DFT results

tetragonal Au₈O₃S in P4̄2m by HSE06@PBE -> theoretical energy gap 1.5 eV
monoclinic NbTi₂N₃ in C2/m, -3% (001) biaxial strain, out-of-plane dimension fixed by GGA-PBEsol -> theoretical energy gap 0.0 eV
8H-silicon carbide, (0001) plane strained biaxially by +1% by GGA-PBE -> theoretical energy gap 1.7 eV [lab value: unstrained SiC (8H, P63mc): band gap = 2.86 eV (indirect, exciton gap)]
alpha-alumina in R3̄c, at p = 5 GPa by GW (G₀W₀@PBE) -> theoretical energy gap 9.1 eV [lab value: Al2O3 (corundum, R-3c) at ambient pressure: band gap = 9.1 eV (300 K, normal-incidence specular reflectance)]
triclinic Se₅S in P1, +1% axial strain in the [001] direction by r2SCAN+D3(BJ) -> theoretical energy gap 1.3 eV
MgZn3O4 in R3m, +3% uniaxial strain along [1-100], other dimensions held by PBE+D4 -> theoretical energy gap 1.0 eV [lab value: Mg0.25Zn0.75O (alloy, wurtzite, P63mc): band gap = 3.8 eV (film, 300 K, optical absorption)]
tetragonal ordered Mg₀.₅Cd₀.₅Te in P4̄m2 by HSE06@PBE -> theoretical energy gap 2.3 eV
hexagonal ordered Si₀.₅Ge₀.₅ in P6̄m2, (101̄0) plane strained biaxially by -0.5% by HSE06@PBE -> theoretical energy gap 0.9 eV [lab value: Si0.5Ge0.5 (alloy, amorphous): optical gap = 1.45 eV (film, hydrogenated a-Si,Ge:H, about 50 at.% Ge, glow discharge, Tauc plot)]
tetragonal ordered InP₀.₅As₀.₅ in P4̄m2, at p = 4 GPa by HSEsol -> theoretical energy gap 0.9 eV
trigonal CuAuCo in P3m1, at p = 7.5 GPa by PW91 -> theoretical energy gap 0.0 eV
SnSiO4 in Pmma, at 3 GPa by r²SCAN -> theoretical energy gap 3.2 eV
SnMg₃O₄, atomically thin sheet by HSE -> theoretical energy gap 3.1 eV
bismuth telluroiodide, atomically thin sheet by WC+SOC -> theoretical energy gap 0.9 eV
rhombohedral NiPd in R3̄m, constrained to the CoNi lattice by r²SCAN -> theoretical energy gap 0.0 eV
ordered InSe₀.₅S₀.₅, atomically thin sheet by HSE06@PBE -> theoretical energy gap 2.3 eV
tetragonal bismuth oxybromide, uniaxially strained by +1.5% along [100], zero transverse strain by rev-vdW-DF2 -> theoretical energy gap 2.1 eV [lab value: BiOBr (P4/nmm): optical gap = 2.63 eV (powder, undoped solvothermal microspheres)]
ZrTiO4 in P-4m2, at 5 GPa by GW (G₀W₀@PBE) -> theoretical energy gap 3.9 eV [lab value: ZrTiO4 (alloy, Pbcn) at ambient pressure: band gap = 3.65 eV (diffuse reflectance at room temperature)]
monoclinic mercurous sulfate in P2/c, (001) plane strained biaxially by -3% by PBE0@PBE -> theoretical energy gap 4.0 eV
cubic SnInPt in F4̄3m, +3.6% axial strain in the [001] direction by revPBE -> theoretical energy gap 0.0 eV
hexagonal Sc₂Ca₂CAs₂ in P6̄m2, +3.6% axial strain in the [0001] direction by HSE -> theoretical energy gap 0.0 eV
orthorhombic ordered PbGe₀.₅Si₀.₅O₄ in Pmmm by DFT-LDA -> theoretical energy gap 0.0 eV
berlinite-type gallium phosphate by GGA-PBE -> theoretical energy gap 4.4 eV [lab value: band gap = 7.1 eV]
trigonal Zn₆Se₅Te in P3m1 by HSE -> theoretical energy gap 1.4 eV
tetragonal Ag₃Pd in I4/mmm, +3% axial strain in the [001] direction by r²SCAN -> theoretical energy gap 0.0 eV